tetragonal ZnRu₃V₂ (P4/mmm), uniaxial strain ε = -0.8% along [001] by HSE12 => strain energy Es 0.830 meV/atom, uniaxial stress (tension positive) -2.401 GPa
tetragonal Ga₂CuPd (P4/mmm) by r²SCAN (remark: without LO-TO splitting) => highest-frequency Γ mode without LO–TO splitting 200 cm^-1
trigonal Hf₂S₃Te (P3m1) by HSE06+D3(BJ) => cell volume per atom 22.9 A^3/atom
cubic Ag₅Sr (F4̄3m), P = 2 GPa by r²SCAN+D3(BJ)+SOC (remark: doubtful) => average DOS within approximately ±0.2 eV of the Fermi level 0.489 states/eV per atom
GaAl3P4 (P3m1), on the lattice of GaAl3As4 by HSE => computed band gap 2.30 eV
rhombohedral W₂SrBa₂O₉ (R3̄m), +2.25% shear deformation between [11̄00] and [0001] by GGA-PBEsol => average ε∞ 4.936, zero-frequency electronic refractive index (directional average) 2.222
trigonal AlGa₇N₅As₃ (P3m1) by GGA-PBEsol (remark: without LO-TO splitting) => highest-frequency Γ mode without LO–TO splitting 597 cm^-1
tetragonal Hf₂CaSrN₄ (P4mm), biaxially strained by +0.8% in the (001) plane by LDA => computed band gap 1.50 eV
cubic AlIrZrMg (F4̄3m), fixed MgZrIrIn cell by r²SCAN => ⟨dNN⟩ 2.857 Å, mean bond length between the Al site and its 8 nearest neighbours 2.857 Å
RbGe (P-62m) by DSH => computed band gap 2.34 eV
NiPdIn4 (P4/mmm) by SevenNet-0 (machine-learned potential) => K0 74 GPa
La2YScO6 (P1) by MACE-MPA-0 (machine-learned potential) => cell volume per atom 15.9 A^3/atom
monoclinic Zn₃Hg₃Se₃STe₂ (Cm) by PET-OMat-S (machine-learned potential) => transverse acoustic velocity vT in polycrystalline form 1.668 km s⁻¹, θD from elastic constants 182.2 K
GaBAsSb (Pmm2), at 3 GPa by r²SCAN => average DOS within approximately ±0.2 eV of the Fermi level 0.029 states/eV per atom
tetragonal PbZnAs₂ (I4̄2d) by GGA-PBEsol => formation enthalpy 0.01 eV/atom
trigonal InGeTe₃ (P3̄1m) by r²SCAN+D3(BJ) => formation enthalpy -0.27 eV/atom
PtGe (P4/nmm) by MACE-MPA-0 (machine-learned potential) => cell volume per atom 16.2 A^3/atom [experiment: PtGe (Pnma): volume 16.08 Å³/atom (diffraction)]
La2YRh3C6 (C2) by SG4 => average DOS within approximately ±0.4 eV of the Fermi level 0.216 states/eV per atom
tetragonal V₄C (I4₁/amd) by PET-OMAD-S (machine-learned potential) => formation enthalpy -0.26 eV/atom
cubic VAg₃Te₄ (P4̄3m) by r²SCAN => lowest optical phonon frequency at Γ (imaginary shown as negative) 33.93 cm^-1
Cu3Au-type Pt₃Mn, biaxially strained by -1% in the (111) plane by GGA-PBEsol => cell volume per atom 14.3 A^3/atom [experiment: unstrained Pt3Mn (Pm-3m): volume 14.83 Å³/atom (diffraction)]
rhombohedral B₄PAs₂Sb (R3m) by r²SCAN+D4 => cell volume per atom 14.1 A^3/atom
rhombohedral InZnPdBa (R3m) by GGA-PBEsol => cell volume per atom 25.9 A^3/atom
trigonal Zn₅HgMg₂Se₈ (P3m1), uniaxial strain ε = -1.5% along [112̄0] by r²SCAN => lowest optical phonon frequency at Γ (imaginary shown as negative) 16.89 cm^-1
Cs2AgSb (Cmcm) by PET-OMat-S+D3(BJ) (machine-learned potential) => cell volume per atom 41.0 A^3/atom
rhombohedral AlIn₄As₃Sb₂ (R3m), biaxially strained by -0.75% in the (0001) plane by GGA-PBEsol => lowest optical phonon frequency at Γ (imaginary shown as negative) 26.37 cm^-1
LiSrAs (P63/mmc) by LDA => electron effective mass 0.40 m_e
cubic AlCuRu₂ (Fm3̄m) by GAM => average DOS within approximately ±0.2 eV of the Fermi level 1.346 states/eV per atom, Fermi-surface average of vF 3.321 10⁵ m/s
orthorhombic Mg₂Cd₃Te₅ (Imm2) by PET-OMat-S+D3(BJ) (machine-learned potential) => formation enthalpy -0.53 eV/atom
monoclinic La₄S₄TeSe (C2/m) by HISS => transverse acoustic velocity vT in polycrystalline form 1.976 km s⁻¹, θD from elastic constants 202.9 K
hexagonal GaAuZr (P6̄m2) by r²SCAN+SOC => formation enthalpy -0.72 eV/atom
SnSiS2Se2 (C2) by GGA-PBEsol => harmonic average of the effective mass of holes over crystal directions 0.629 m_e, Hill-averaged shear modulus GH 11.16 GPa, E_Hill 27.70 GPa, Hill-averaged Poisson ratio 0.241, longitudinal sound speed in the polycrystalline material 2.910 km s⁻¹